DFT results

NiAs-type VP was studied in GGA-PBEsol, where its E_f equals -0.92 eV atom⁻¹. When it is measured, the formation enthalpy is -255.2 kJ/mol (298 K, relative to red phosphorus).
BaPo (Fm-3m) was studied in HSE, where its E_f equals -1.84 eV atom⁻¹.
Within r²SCAN, Pm15SbSe8O48 (P1) is found to have an E_f of -2.40 eV atom⁻¹.
Th₂Cu (I4/mcm) was studied in r2SCAN+rVV10, where its E_f equals -0.07 eV atom⁻¹.
Er2Mn2O7 (Fd-3m) was studied in r²SCAN, where its E_f equals -3.00 eV atom⁻¹.
Within r2SCAN+U, Ni₁₅Ti₄O₂₄ (P3̄m1) is found to have an E_f of -1.79 eV atom⁻¹.
PaSbO₅ (Pmma) was studied in r²SCAN, where its E_f equals -2.61 eV atom⁻¹.
FeSi₃₁B₁₆P₁₆ (C2) was studied in r²SCAN, where its E_f equals -0.17 eV atom⁻¹.
Within r2SCAN+rVV10, MgCr2O4 (Fd-3m) is found to have an E_f of -2.68 eV atom⁻¹. Measurements on it find a formation enthalpy of -2.6322 eV/atom (298 K).
Within r2SCAN+rVV10, MoTeSe (P-3m1) is found to have an E_f of -0.50 eV atom⁻¹.
Within r²SCAN, NaAlP2S6 (Fdd2) is found to have an E_f of -0.78 eV atom⁻¹.
Nb₃Al₃C (Fd3̄m) was studied in r²SCAN, where its E_f equals -0.51 eV atom⁻¹.
Within r²SCAN, Nb2NiP (P21/m) is found to have an E_f of -0.80 eV atom⁻¹.
CsLu₂CuSe₄ (Cmcm) was studied in r²SCAN, where its E_f equals -1.65 eV atom⁻¹.
BiAl₂S₄ (P4/nnc) was studied in r²SCAN, where its E_f equals -1.03 eV atom⁻¹.
PrOs₂P₂ (P3₂21) was studied in r²SCAN, where its E_f equals -0.87 eV atom⁻¹.
LiBa₂ScO₄ (P4/mmm) was studied in r2SCAN+U, where its E_f equals -3.00 eV atom⁻¹.
Ag3BiSe2S2 (C2) was studied in r2SCAN+rVV10, where its E_f equals -0.07 eV atom⁻¹.
Within r2SCAN+D4, příbramite (CuSbSe₂) (Pnma) is found to have an E_f of -0.25 eV atom⁻¹. Measurements on CuSbSe2 (Pnma) find a formation enthalpy of -98.49 kJ/mol, or -0.2552 eV/atom (powder, 298 K, EMF).
Within r²SCAN, Y2MnSbO7 (Imma) is found to have an E_f of -2.81 eV atom⁻¹.
Tl₂ThTe₃ (C2/m) was studied in r²SCAN, where its E_f equals -0.97 eV atom⁻¹.
Gd₃MgRu₂ (P4/mmm) was studied in r²SCAN, where its E_f equals -0.24 eV atom⁻¹.
Within HSE06+D3, SbSiTe3 (R-3) is found to have an E_f of -0.12 eV atom⁻¹.
MnNi₄Al₃ (Im3̄m) was studied in r²SCAN, where its E_f equals -0.57 eV atom⁻¹.